Calculated properties

At the GFN1-xTB (tight binding) level, Ti2AlS4 in Fd-3m (at 9 GPa) shows a V/N of 16 Å^3/atom. At the DFT-PBE level, cubic perovskite ZrSrO3 shows a VRH Poisson's ratio of 0.255, a vL (polycrystal) of 7.245 km s⁻¹, a S-wave velocity of the polycrystalline material of 4.152 km s⁻¹ and a θD from the mean sound velocity of 562.9 K. Measurements on ZrSrO3 (Pnma) find a Poisson's ratio of 0.25. At the DFT-PBE level, ScBAlN3 in P3m1 shows a V/N of 10 Å^3/atom. According to PET-OMAD-S (machine-learned potential), hexagonal-diamond Ge has a V/N of 23 Å^3/atom. In experiments on Ge (Fd-3m), the volume is 22.63 Å³/atom (298 K, diffraction). According to DFT-PBEsol, TaZr2WSi4 in Pmmm has a calculated band gap Eg of 0.0 eV. According to DFT-r2SCAN, anatase HfO2 in I4_1/amd (+1% (001) biaxial strain) (remark: doubtful) has a hole effective mass (harmonic mean over directions) of 1.718 m0. At the DFT-PBE level, WC-type NbN shows a density of states within about 0.2 eV of the Fermi energy of 0.115 states/eV per atom. According to WC, Mg2Na4SeS3 in Fmm2 has a calculated band gap Eg of 2.6 eV. According to DFT (LDA), CoAgAl in P3m1 (+2.4% biaxial strain in the (0001) plane) has a net magnetization of 0.3 μB/atom. At the GLLB-SC level, Ge2NF in Aem2 (at a pressure of 3 GPa) shows a calculated minimum direct band gap of 1.279 eV. At the DFT-PBEsol level, Ta3Ge in Pm-3n (cell parameters taken from V3Ge) shows a density of states within about 0.2 eV of the Fermi energy of 0.898 states/eV per atom. According to DFT (LDA), SnGeSi6 in R3m has a θD from the mean sound velocity of 465.9 K.